Ga1 P1 Si2 in #122 / PBEsol / Hill-averaged shear modulus G_H 55.47 GPa / Young's modulus E in the Hill approximation 136.2 GPa / elastic stiffness constant C11 138.8 GPa / elastic stiffness constant C12 57.50 GPa / elastic stiffness constant C13 56.14 GPa / elastic stiffness constant C33 134.5 GPa
α-FeSi2, point defect Pb_Si, sublattice concentration 1/16 / r2SCAN / energy of substitution 3.12 eV
Pt3Cu4Al intermetallic in #160, (11-20)-oriented surface, 5.4 Å slab / r2SCAN / specific surface energy 1.72 J/m²
InSn intermetallic in #187, (11-20)-oriented surface, 4.9 Å slab / PBEsol (remark: doubtful) / density of states N(E) averaged over approximately E_F ± 0.2 eV 0.640 states/eV per atom
lanthanum cobalt aluminum silicide (La3CoAl3Si2), (10-10) film, slab thickness of about 12 Å, surface indexed in the ordered cell / PBEsol / work function 2.79 eV
tantalum nickel silicide (TaNiSi) in #166, (10-11)-oriented surface, 6.6 Å slab / HSE06 / work function 4.75 eV
Nb2 Pd1 Se1 Te5 in #8 / r2SCAN / computed E_g 0.00 eV
magnesium tin oxide (Mg3Sn5O8) in #99 / RS-DDH / computed E_g 2.04 eV
YGa3Al2 intermetallic in #164, (10-10)-oriented surface, 3.9 Å slab / r2SCAN+SOC / computed E_g 0.00 eV
rutile (TiO2), (001)-oriented surface, 4.4 Å slab / PBEsol / ionization energy 5.38 eV [observed: ionisation energy 7.57 eV (single crystal, (001) face, UPS work function plus XPS valence-band edge)]
Ag7Al intermetallic in #2, neutral point defect V_Ag (site 3 of 4), simulation box of 24 atoms / LDA / density of states N(E) averaged over approximately E_F ± 0.4 eV 0.286 states/eV per atom
Ge1 Te1 in #83 / MS2 / computed E_g 0.00 eV [observed: Ge1 Te1 (amorphous): optical gap 0.7 eV (amorphous)]
Pd2Co2Ni2Si2Ge in Pm / SevenNet-0 (machine-learned potential) / transverse elastic wave velocity in the polycrystal 2.340 km/s / Debye temperature from elastic constants 339.1 K
Ti4C3O in R-3m / r2SCAN / density of states N(E) averaged over approximately E_F ± 0.4 eV 0.396 states/eV per atom
iron aluminum silicide (Fe3Al2Si3) in #2 / HSE06 / computed widest gap in the density of states around E_F 0.984 eV / computed gap between the highest occupied and lowest unoccupied levels 0.984 eV [observed: band gap 0.18 eV (polycrystal, Arrhenius plot of resistivity)]
Al1 In1 S1 Te2 in #8 / r2SCAN+D3(BJ)-ATM / formation enthalpy -0.60 eV atom⁻¹